DFT results

tetragonal ordered Hf₀.₈Zr₀.₂Mn (P4/mmm), spin-restricted
functional: PBEsol
lattice constant a: 3.119 Å
cell length c: 15.60 Å
density ρ: 11.82 g/cc
average nearest-neighbour interatomic distance: 2.699 Å

rhombohedral LaInS₂ (R3̄m)
functional: HSE06
lattice constant a: 4.245 Å
cell length c: 22.33 Å
density ρ: 4.543 g/cc
average nearest-neighbour interatomic distance: 2.992 Å
min. In–1NN distance: 3.281 Å
maximum first-shell In–neighbour separation r_max: 3.281 Å

monoclinic Pd₄AuCuSn₄ (Pm)
functional: r²SCAN
lattice constant a: 5.538 Å
b-axis lattice constant: 4.459 Å
cell length c: 7.670 Å
density ρ: 10.18 g/cc
average nearest-neighbour interatomic distance: 2.653 Å
angle between the a and c axes of the conventional cell: 91.12 degrees

tetragonal Bi₂OS₂ (P4/nmm), at 2 gigapascals
functional: HSE06+D3
lattice constant a: 3.908 Å
cell length c: 13.72 Å
density ρ: 7.894 g/cc
average nearest-neighbour interatomic distance: 2.475 Å
min. S–1NN distance: 2.477 Å
maximum first-shell S–neighbour separation r_max: 2.783 Å
expt.: Bi2OS2 (tetragonal layered, CeOBiS2 type, P4/nmm) at ambient pressure: a = 3.961, c = 13.802 Å (300 K, synchrotron powder XRD)

monoclinic La₄PdO₇ (C2/m)
functional: PBEsol
lattice constant a: 13.29 Å
b-axis lattice constant: 4.028 Å
cell length c: 9.231 Å
density ρ: 7.128 g/cc
average nearest-neighbour interatomic distance: 2.218 Å
angle between the a and c axes of the conventional cell: 133.1 degrees
expt.: a = 13.469, b = 4.026, c = 9.448 Å (diffraction, on the paper's own axes)

orthorhombic Sr₄In₂Zn₆Sn₃Ge₅ (Fmm2), ε_biax = +0.75% in the (001) plane
functional: r²SCAN
lattice constant a: 9.233 Å
b-axis lattice constant: 9.341 Å
cell length c: 21.68 Å
density ρ: 6.008 g/cc
average nearest-neighbour interatomic distance: 2.785 Å
min. Zn–1NN distance: 2.465 Å

TaCo4Cu (F-43m)
functional: PBEsol
lattice constant a: 6.510 Å
density ρ: 11.56 g/cc
average nearest-neighbour interatomic distance: 2.427 Å
min. Ta–1NN distance: 2.700 Å
maximum first-shell Ta–neighbour separation r_max: 2.819 Å

NbS₃-I (P1̄), ε_biax = +0.8% in the (001) plane
functional: HSE06+D3
lattice constant a: 4.988 Å
b-axis lattice constant: 6.741 Å
cell length c: 9.225 Å
density ρ: 4.077 g/cc
average nearest-neighbour interatomic distance: 2.230 Å
min. S–1NN distance: 1.990 Å
expt.: NbS3 (P-1): a = 4.963, b = 6.73, c = 9.144 Å (single crystal, single-crystal X-ray diffraction, on the paper's own axes); unstrained NbS3 (distorted ZrSe3 type, P-1): density = 4.143 g/cm³